Calculated properties

Crystal; Space group; System; observed; Theory; Remark; Theoretical E_gap [eV]
orthorhombic K4Au2PSb; Amm2, #38; -; -; HSE06 hybrid DFT; -; 1.52
hexagonal U2Ni3Al; P6_3/mmc, #194; -; -; HSE06 hybrid DFT; -; 0.00
tetragonal SrCo4Ge6(001) surface; I-42m, #121; 12.8 Å film; -; DFT (PBEsol); -; 0.00
La2AsSb; -; (110) film, about 9 Å thick ({100} on the underlying cubic axes), with Y for the outermost La; -; DFT (PBEsol); -; 0.00
rhombohedral LiSnBr3(11-20) surface; R3c, #161; 7.2 Å film; -; HSE06 hybrid DFT; -; 3.78
LaSe2; Immm; -; LaSe2 (P21/c): band gap 1.06 eV (film, optical transmission); GW (G0W0 from HSE06); -; 2.30
SrCd2; -; (110) film, about 11 Å thick, with Zn for the outermost Cd; -; HSE06 hybrid DFT; -; 0.00
MnBiSe2Br; -; (001) slab, about 13 Å thick; -; r2SCAN meta-GGA; not the ground state; 0.54
orthorhombic HfCoAl2; Cmcm, #63; -; -; DFT-LDA; -; 0.00
orthorhombic NaFeF3; Pnma, #62; -; -; HISS; -; 4.77
monoclinic Sc2CrC2(001) surface; C2/m, #12; 16.5 Å film; -; HSE03; -; 0.00
tetragonal LaRu2SiAs(100) surface; I4mm, #107; 8.4 Å film; -; DFT (PBEsol); -; 0.00